Calculated properties

According to MS0, V5Mo3 in Cmmm has a density of states within about 0.2 eV of the Fermi level of 1.075 states/eV per atom.
At the rev-vdW-DF2 level, InGa<sub>4</sub>As<sub>4</sub>Bi in Imm2, orthorhombic shows a calculated band gap of 0.0 eV.
At the PET-OMAD-S (machine-learned potential) level, CdIn2S4 in I4/m shows a lowest optical phonon at the zone centre (negative if imaginary) of -46.62 cm⁻¹.
According to r²SCAN, FeRh2In in P4/mmm (at 6 GPa) (remark: without LO-TO splitting) has a top optical phonon of 259 cm-1.
According to HSE, MnAgZnIn in P4mm, tetragonal (-2.25% strain along the [110] axis, no transverse cell relaxation) (remark: doubtful: it relaxed to a cell whose proportions differ from the given one's by over 8%) has a lowest optical phonon at the zone centre (negative if imaginary) of 69.38 cm⁻¹.
According to PBEsol+D3(BJ), Sr2IrH5 in I4mm (+3.6% uniaxial strain along [001]) has an energy relative to the unstrained cell of 4.471 meV/atom and a uniaxial stress, positive in tension of 3.110 GPa.
In experiments on MnPt3 (Pm-3m), the net moment is 1.01 μB/atom (give or take 0.08, on a bulk sample). At the r²SCAN+rVV10 level, L12 MnPt3 in Pm-3m shows a net moment of 1.1 μB/atom.
According to HSE, CeZn<sub>2</sub>GaAl in Imm2, orthorhombic has a net moment of 0.2 μB/atom.
According to GGA-PBEsol, Cs<sub>2</sub>NaWF<sub>6</sub> in Fm-3m, cubic has a lowest optical phonon at the zone centre (negative if imaginary) of 54.61 cm⁻¹.
According to AM05, PdNi<sub>2</sub>Ga in P4/mmm, tetragonal (under biaxial strain of -1.6% in the (110) plane) has a volume of 12 Å³/atom.
At the GGA-PBEsol level, Mg4TaNbN6 in Cm (at 5 GPa) shows a volume of 12 Å³/atom.
According to optB88-vdW, Sr<sub>4</sub>SeSBr<sub>4</sub> in C2/m, monoclinic has an energy of formation of -2.4 eV/atom.
According to MACE-MPA-0 (machine-learned potential), Nb3Rh in Fm-3m has a lowest optical phonon at the zone centre (negative if imaginary) of 155.3 cm⁻¹.
According to r²SCAN, Sr<sub>4</sub>SnS<sub>5</sub> in R-3m, rhombohedral has a calculated smallest direct gap of 2.136 eV.
According to DFT-LDA, K2Te5 in C2/m has an energy of formation of -0.5 eV/atom.
According to HSE, Hf<sub>2</sub>Nb<sub>2</sub>CN<sub>3</sub> in P4mm, tetragonal has an energy of formation of -1.3 eV/atom.
At the r²SCAN level, ZrMo<sub>2</sub>Se<sub>8</sub> in C2/m, monoclinic (remark: doubtful: it includes the strain energy of another functional's geometry) shows an energy of formation of -0.5 eV/atom.
According to GGA-PBEsol, VRuNiAu in Pmmm has a volume of 13 Å³/atom.
At the DFT-LDA level, GaAl2PSb2 in Imm2 shows a volume of 25 Å³/atom.
At the r²SCAN level, Fr<sub>2</sub>Na<sub>3</sub>I<sub>5</sub> in C2/m, monoclinic shows a mean electron mass of 0.31 m_e.
At the GFN1-xTB (tight binding) level, B<sub>2</sub>NP in P-4m2, tetragonal (external pressure of 4 GPa) shows a volume of 9 Å³/atom.
According to AM05, FeSnSi in I4/mmm, tetragonal (remark: doubtful: it includes the strain energy of another functional's geometry) has an energy of formation of -0.2 eV/atom.
According to GGA-PBEsol, AuInTe<sub>2</sub> in P-4m2, tetragonal has an elastic constant C44 of 21.72 GPa, a Poisson's ratio (Hill average) of 0.364, a longitudinal speed of sound in a polycrystal of 3.127 km/s, a transverse speed of sound in a polycrystal of 1.445 km/s and an elastic Debye temperature of 151.6 K.
According to MACE-MPA-0+D3(BJ) (machine-learned potential), Rb<sub>2</sub>ThPbS<sub>4</sub> in P2/m, monoclinic has a bulk modulus of 35 GPa.